Calculated properties

Calculations on FeGa5 intermetallic in I4/mcm, tetragonal with r²SCAN yield a V/N of 16.0 Å³/atom.
Calculations on the tin sulfide Sn3S in Pmm2, orthorhombic with PET-OMAD-S (machine-learned potential) yield a V/N of 25.8 Å³/atom.
Calculations on PdAg6 in R-3m (at 10 GPa) with PET-MAD-S 1.6 (machine-learned potential) yield a V/N of 15.8 Å³/atom.
Calculations on MgHg5SeTe5 in P3m1, trigonal with PET-OMAD-S+D3(BJ) (machine-learned potential) yield a V/N of 32.0 Å³/atom.
Calculations on the tantalum tin platinum sulfide TaSn2PtS8 in P3m1, trigonal with r²SCAN+rVV10 yield a V/N of 21.2 Å³/atom.
With r²SCAN, we obtain for the sodium gold chloride Na5AuCl4 in C2/m, monoclinic a V/N of 22.8 Å³/atom.
With HSE06, we obtain for Ag2GeSSe2 in Cmc21, orthorhombic (+1.2% (001) biaxial strain) a V/N of 25.0 Å³/atom.
Calculations on Pd4Cd3Al in I4/mmm with r²SCAN yield a V/N of 16.3 Å³/atom.
Calculations on Pd2Au3AgIn3 intermetallic in P-62m, hexagonal (at 5 gigapascals) with vdW-DF3-opt1 yield a V/N of 17.3 Å³/atom.
In experiments on unstrained FePt3 (Pm-3m), the volume is 14.42 Å³/atom (diffraction). Calculations on FePt3 in I4/mmm (-0.75% biaxial strain in the (001) plane) with HSE06 (remark: doubtful) yield a V/N of 14.7 Å³/atom.
Calculations on Hf6NO in P-3 (+2% biaxial strain in the (0001) plane) with PBEsol yield a V/N of 17.3 Å³/atom.
Experimentally, Ca3Al2O6 (Pm-3m) has a volume of 13.43 Å³/atom (diffraction). With r²SCAN, we obtain for Ca3Al2O6 in I4/mmm a V/N of 11.5 Å³/atom.